{"compound": "Li2PtIn", "space_group": "F-43m", "method": "DFT (PBEsol)", "ΔH_f [eV atom⁻¹]": -0.56}
{"compound": "ordered Sn₀.₄Ge₀.₆Se", "space_group": "Immm", "system": "-1.5% biaxial strain in the (001) plane", "method": "HSE06 hybrid DFT", "calculated VBM–CBM gap [eV]": 0.00, "experiment": "Sn0.4Ge0.6Se (Pnma): band gap 1.05 eV (nanostructure, diffuse reflectance)"}